vdW-DF gives Sr2MnO4 (space group I4/mmm) a volume of 13.6 Å³/atom. Experimentally, it has a volume of 12.80 Å³/atom (diffraction). r2SCAN+D3(BJ)-ATM predicts that InGaS2 (space group P-6m2) (under an applied pressure of 1.5 GPa) has a volume of 23.1 Å³/atom. DFT-PBE predicts that La2CoNi2 (space group Cmce) has a volume of 19.0 Å³/atom. MACE-MPA-0 (machine-learned potential) predicts that Mg4SnSiO8 (space group F-43m) (+3% biaxial strain in the (001) plane) has a volume of 11.2 Å³/atom. DFT-r2SCAN gives ScInN2 (space group P4/mmm) a volume of 12.1 Å³/atom. PET-OMat-S (machine-learned potential) predicts that La3Ti3Al2C2 (space group P4mm) has a volume of 20.5 Å³/atom. MACE-MPA-0 (machine-learned potential) predicts that Y2GeSiO7 (space group Cm) has a volume of 14.0 Å³/atom. Vashishta (force field) gives silica (space group C2) (under an applied pressure of 5 GPa) a volume of 14.6 Å³/atom. As measured, SiO2 (P3121) at ambient pressure has a volume of 12.58 Å³/atom (diffraction).